Q: What does revPBE+D3(BJ) give for a free-standing 2D crystal of Bi₃SbTe₆ (ε = +2.4% along the shortest lattice translation, zero transverse strain)?
A: The electron affinity is 4.37 eV.

Task: estimate the DFT (PBEsol) result for HfTiV2Si4 (Pm).
Answer: volume 14.3 Å³ per atom

Task: estimate the DFT (PBEsol) result for HfZrGe2O8 (P422) (+2.4% biaxial strain in the (001) plane, other dimensions held) (remark: doubtful).
Answer: energy relative to the unstrained cell 17.99 meV/atom

Q: What does HSEsol give for trigonal In₂AuCl₃ (P-3m1)?
A: The calculated smallest direct gap is 1.847 eV.

Q: What does MACE-MPA-0 (machine-learned potential) give for orthorhombic TaWN₂ (Imm2)?
A: The volume is 10.4 Å³ per atom.

Task: estimate the SevenNet-l3i5 (machine-learned potential) result for bcc Mo.
Answer: volume 15.9 Å³ per atom
In the lab, it shows a volume of 15.57 Å³/atom (diffraction).

Q: What does DFT (PBEsol) give for rhombohedral KBe₂BO₃F₂ (R32) (remark: without LO-TO splitting)?
A: The highest zone-center phonon frequency is 1298 cm⁻¹.

Q: What does GFN1-xTB (tight binding) give for cubic AlGa₃P₄ (P-43m)?
A: The lowest optical phonon at the zone centre (negative if imaginary) is 90.58 cm⁻¹.